Calculated properties

## Bi$_{4}$CrTe$_{7}$ [C2/m], -0.8% isotropic strain within the (010) plane
DFT-PBEsol results
net moment: 0.3 μB/atom

## CH$_{4}$N$_{2}$Se [Pmc2$_{1}$]
B3PW91 results
theoretical smallest direct gap: 4.414 eV

## Sc2CoIn [P4/mmm]
MACE-MPA-0 (machine-learned potential) results
lowest optical phonon at the zone centre (negative if imaginary): 98.52 cm⁻¹

## Sc4GeSe3 [Cmmm]
DFT-r2SCAN results
density of states within about 0.2 eV of the Fermi level: 0.434 states/eV per atom
shear modulus (Hill average): 54.47 GPa
Young's modulus (Hill average): 134.2 GPa
Poisson's ratio (Hill average): 0.232
longitudinal speed of sound in a polycrystal: 5.630 km/s
transverse speed of sound in a polycrystal: 3.326 km/s

## SrHg$_{4}$As$_{2}$ [R$\bar{3}$m]
DFT-r2SCAN results
density: 9.664 g/cm³
mean distance to the nearest neighbour: 2.928 Å
lattice constant a: 5.026 Å
lattice constant c: 24.50 Å
mean distance from the Hg site to its first shell of neighbours: 3.194 Å

## NiSrSO$_{6}$ [P312]
DFT-PBEsol results
remark: doubtful
static permittivity: 12

## Al$_{3}$RuTa$_{2}$ [P6$_{3}$/mmc]
PBEsol+DMFT results
largest lasting moment of a d shell in the paramagnet: 0.084 μB
largest instantaneous moment of a d shell: 1.454 μB
mass enhancement of the quasiparticles: 1.054

## AlFe$_{2}$B$_{2}$ MAB phase
MACE-MPA-0 (machine-learned potential) results
volume: 9 Å³/atom
measured: volume 9.28 Å³/atom (diffraction)

## AlInTi$_{2}$ [P4/mmm], +1.6% isotropic strain within the (100) plane
DFT-r2SCAN results
lattice constant c: 8.477 Å
density: 5.510 g/cm³
mean distance to the nearest neighbour: 2.841 Å
shortest distance from In to its first shell of neighbours: 2.871 Å
longest distance from In to its first shell of neighbours: 3.078 Å
strain normal to the (100) plane: -0.855 %

## MnCoB2 [Pmc21]
DFT-PBEsol results
lattice constant a: 2.997 Å
lattice constant b: 3.954 Å
lattice constant c: 5.276 Å
density: 7.196 g/cm³
mean distance to the nearest neighbour: 1.956 Å
shortest distance from Co to its first shell of neighbours: 2.085 Å

## LuI$_{3}$O$_{9}$ [P2$_{1}$/c]
CHGNet 0.3.0 (machine-learned potential) results
bulk modulus: 16 GPa

## Co$_{3}$NiSi$_{8}$ [Cmmm]
LAK results
density of states within about 0.4 eV of the Fermi level: 0.264 states/eV per atom